## MoSeTe [P6₃mc], 2D sheet, 2-layer-thick film
DFT (LDA) results
calculated band gap: 0.78 eV

## marcasite-type iron diphosphide, (010) face, 16.9 Å thick film
HSEsol results
remark: doubtful
calculated band gap: 1.00 eV
expt.: bulk FeP2 (Pnnm): band gap = 0.37 eV

## BeZnSe₂ (beryllium zinc selenide) [I4̄2d], (110) face, 7.8 Å thick film
HSE06@PBE results
calculated band gap: 3.59 eV

## aluminum nitride, (101̄0) face, 10.8 Å thick film
DFT-PBEsol results
calculated band gap: 2.67 eV
expt.: bulk AlN (wurtzite, P63mc): band gap = 6.2 eV (300 K, direct)

## Bi₃AlO₆ (bismuth aluminum oxide) [R3]
PBE0@PBE results
calculated band gap: 4.02 eV

## silicon, (111) face, 15.7 Å slab, dangling bonds saturated with H
DFT-PBEsol results
calculated band gap: 0.95 eV
expt.: bulk Si (diamond cubic, Fd-3m): band gap = 1.1 eV

## Pb₃CdS₂Se₂ [I4/mmm]
DFT-r2SCAN results
calculated band gap: 0.33 eV

## carbon [R3̄], (101̄1) face, 10.3 Å slab, dangling bonds saturated with H
DFT-PBE results
calculated band gap: 3.60 eV
expt.: bulk C (phase not stated): band gap = 5.2 eV

## argutite (germania)
DFT (LDA) results
calculated band gap: 1.58 eV
expt.: band gap = 4.68 eV (rutile, 10 K, optical absorption)

## intermetallic CoRu, (001)-oriented film, ≈12 Å thick, Ru → Al substitution at the outermost Ru sites
optB88-vdW results
calculated band gap: 0.00 eV

## KNaSe (potassium sodium selenide) [F4̄3m]
DFT-PBEsol results
calculated band gap: 2.04 eV

## ordered In₀.₅Ga₀.₅Se [Pm], 2D sheet, 2-layer-thick film
HSE06@PBE results
calculated band gap: 1.82 eV

## Hf₄CN₂ [I4/mmm], (100) face, 4.5 Å thick film
DFT-r2SCAN results
calculated band gap: 0.00 eV

## indium(III) antimonide, (110) face, 11.7 Å thick film
DFT-PBE results
calculated band gap: 0.50 eV
expt.: bulk InSb (F-43m): band gap = 0.16 eV

## intermetallic CuZn, (110)-oriented film, slab thickness of about 8 Å
rSCAN results
calculated band gap: 0.00 eV

## TaNbMo₂As₈ (tantalum niobium molybdenum arsenide) [P1]
DFT-r2SCAN results
calculated band gap: 0.00 eV

## ordered SiAs₀.₅P₀.₅ [Cm], 2D sheet, 1-layer
HSE06@PBE results
calculated band gap: 2.44 eV

## intermetallic Y₄InCu₃ [Im3̄m]
TPSS results
calculated band gap: 0.00 eV

## ThTe2I2 [C2/m], sheet, 2 layers
DFT-HSE06 results
calculated band gap: 1.85 eV

## indium(III) phosphide, (110) face, 6.3 Å thick film
DFT-PBE results
calculated band gap: 0.73 eV
expt.: bulk InP (sphalerite, F-43m): band gap = 1.3 eV

## zirconium dioxide [Pca2₁], (100) face, 7.9 Å thick film
r2SCAN0 results
calculated band gap: 6.20 eV
expt.: bulk ZrO2 (phase not stated): band gap = 5.8 eV (indirect)

## strontium [Fm3̄m], (001) face, 15.0 Å thick film
DFT-HSE06 results
calculated band gap: 0.00 eV
expt.: bulk Sr (fcc, Fm-3m): band gap = 0 eV (a metal, no gap)

## TiNiGe (titanium nickel germanide) [Pnma], (001) face, 14.1 Å thick film
DFT-PBEsol results
calculated band gap: 0.00 eV

## ordered ZnS₀.₇₅Se₀.₂₅ [Pmm2]
DFT-HSE06 results
calculated band gap: 2.98 eV